Simulation summary

Task: estimate the rev-vdW-DF2 result for Hf2TiSe4Te2 (space group C2/m).
Answer: formation energy -1.1 eV atom⁻¹

Q: What does PET-OMat-S (machine-learned potential) give for UPdSn (space group P6/mmm)?
A: The formation energy is -0.2 eV atom⁻¹.

Task: estimate the r²SCAN result for Sr2ZrNi3Sb4 (space group P-4m2).
Answer: formation energy -0.6 eV atom⁻¹

Q: What does HSE06 give for RbCrS2 (space group C2/c) (remark: doubtful: it relaxed to a cell whose proportions differ from the given one's by over 8%)?
A: The formation energy is -1.0 eV atom⁻¹.

Task: estimate the SCAN result for WC-type ZrTe.
Answer: formation energy -1.0 eV atom⁻¹

Q: What does r2SCAN+rVV10 give for Nb2MoS2Se4 (space group P3m1)?
A: The formation energy is -1.0 eV atom⁻¹.

Q: What does PET-OMAD-S (machine-learned potential) give for chalcopyrite CuInS2 (space group I-42d)?
A: The formation energy is -0.5 eV atom⁻¹.
When CuInS2 (I-42d) is measured, the formation enthalpy is -221.7 kJ/mol.

Q: What does PBEsol give for Mg2BeZn2Te5 (space group I-4m2)?
A: The formation energy is -0.5 eV atom⁻¹.

Q: What does SevenNet-l3i5 (machine-learned potential) give for Cs3KF4 (space group R3m)?
A: The formation energy is -2.7 eV atom⁻¹.

Q: What does r²SCAN give for Ta5Cr4 (space group I4/mmm)?
A: The formation energy is 0.1 eV atom⁻¹.

Task: estimate the SCAN+rVV10 result for TaVSn2Se8 (space group P-1) (remark: doubtful: it includes the strain energy of another functional's geometry).
Answer: formation energy -0.5 eV atom⁻¹

Task: estimate the r²SCAN result for V3W5 (space group Im-3m).
Answer: formation energy -0.1 eV atom⁻¹

Q: What does LDA give for Pt3Ni5 (space group R3m) (FM state) (remark: doubtful: it includes the strain energy of another functional's geometry)?
A: The formation energy is 0.1 eV atom⁻¹.

Task: estimate the r²SCAN result for FeCu2Ga3 (space group P4/mmm).
Answer: formation energy 0.0 eV atom⁻¹

Q: What does PBEsol give for EuCoZn3 (space group Pm-3m)?
A: The formation energy is -0.1 eV atom⁻¹.

Q: What does SevenNet-l3i5 (machine-learned potential) give for Co2PtCu4 (space group Imm2)?
A: The formation energy is 0.1 eV atom⁻¹.